Computed values

[LDA] Hf-Cu-Al compound Hf4CuAl (space group P4/mmm), fixed Ti4CuAl cell: calculated band gap = 0.0 eV
[PBEsol] Zr8Co2N (space group C2/m), +1.2% uniaxial strain along [010] (remark: doubtful: the average over energy may be far from the value at the Fermi level itself, and can even change the other way): density of states within about 0.4 eV of the Fermi level = 0.935 states/eV per atom
[PBEsol] lead mercury sulfide Pb4HgS5 (space group R-3m) (remark: doubtful): mean electron effective mass = 0.17 electron masses
[PBEsol] GdNbO4 (space group C2/c), -1% uniaxial strain along [010]: net magnetic moment = 1.2 μB per atom
[HSE06] iron thallium oxide FeTlO3 (space group R-3): largest spin moment on one atom = 2.873 μB
[PBEsol] Y-Pd compound Y8Pd (space group P-62m): volume = 29 Å³ per atom
[HSE06+D3] MgIn2S4 (space group R-3m): calculated smallest direct gap = 2.154 eV, shear modulus (Hill average) = 16.41 GPa, Young's modulus (Hill average) = 41.66 GPa, elastic constant C11 = 87.45 GPa, elastic constant C12 = 33.91 GPa, elastic constant C13 = 9.46 GPa
[LDA] Mn3Se4 (space group Fd-3m), on the lattice of Ni3Se4: density of states within about 0.4 eV of the Fermi level = 0.919 states/eV per atom, spin polarisation near the Fermi level = -52.68 %, largest spin moment on one atom = 3.482 μB
[WC] Au-Cu compound Au2Cu (space group Cmmm): density of states within about 0.4 eV of the Fermi level = 0.286 states/eV per atom
[HSE06@PBE] scheelite-type CaMoO4 (space group I41/a), +2% biaxial strain in the (001) plane: calculated band gap = 5.2 eV [experiment: unstrained CaMoO4 (tetragonal scheelite, I41/a): band gap = 3.79 eV (powder, UV-vis diffuse reflectance)]
[vdW-DF-cx] C14H8S6 (space group P2_1/c), external pressure of 3 GPa: hole mass (harmonic mean over directions) = 1.776 m_e
[SevenNet-l3i5 (machine-learned potential)] Fe-Co-Pt compound FeCoPt5 (space group R3m), +0.5% axial strain in the [0001] direction: energy relative to the unstrained cell = 0.193 meV/atom, uniaxial stress, positive in tension = 0.882 GPa
[HSE06+D3(BJ)] NOCl (space group Pnma): calculated smallest direct gap = 2.938 eV
[HSE03] radium chromium sulfide RaCrS2 (space group P4/nmm), collinear AFM, moments changing sign from one (100) plane to the next: largest spin moment on one atom = 3.496 μB
[PBEsol+U] scandium chromium germanide ScCr2Ge2 (space group I4/mmm): density of states within about 0.2 eV of the Fermi level = 0.511 states/eV per atom, largest spin moment on one atom = 2.030 μB
[r²SCAN] beryllium mercury sulfide Be3HgS4 (space group P-43m), fixed Be3HgSe4 cell: mean electron effective mass = 0.21 electron masses
[HSE06] Ti-Ag-Al compound TiAgAl (space group P6_3/mmc): density of states within about 0.2 eV of the Fermi level = 0.674 states/eV per atom, shear modulus (Hill average) = 63.59 GPa, Young's modulus (Hill average) = 162.0 GPa, elastic constant C11 = 232.2 GPa, elastic constant C12 = 81.51 GPa, elastic constant C13 = 64.68 GPa
[HSE06] CsKZn2P2 (space group P-3m1): volume = 27 Å³ per atom
[PET-OMAD-S (machine-learned potential)] zinc rhodium silicide ZnRhSi2 (space group P4/nmm): lowest optical phonon at the zone centre (negative if imaginary) = 73.03 cm⁻¹
[r²SCAN] ilmenite CdTiO3 (space group R-3): formation energy = -2.6 eV per atom [experiment: formation enthalpy = -1231 kJ/mol (298 K, Barin's thermochemical tables)]
[RS-DDH] Sr2PI (space group R-3m): calculated band gap = 2.8 eV
[HSE06] Ba2AlO3Br (space group P4/nmm) (remark: doubtful: it includes the strain energy of another functional's geometry): formation energy = -2.8 eV per atom
[r²SCAN] barium lead germanide Ba3Pb2Ge2 (space group Immm): volume = 36 Å³ per atom
[LDA+SOC] MnPd2Ga (space group Fm-3m): calculated band gap = 0.0 eV